* KNbO₃ (P4mm): HSE cell volume per atom 12.9 Å^3/atom [experiment: volume 12.98 Å³/atom (diffraction)]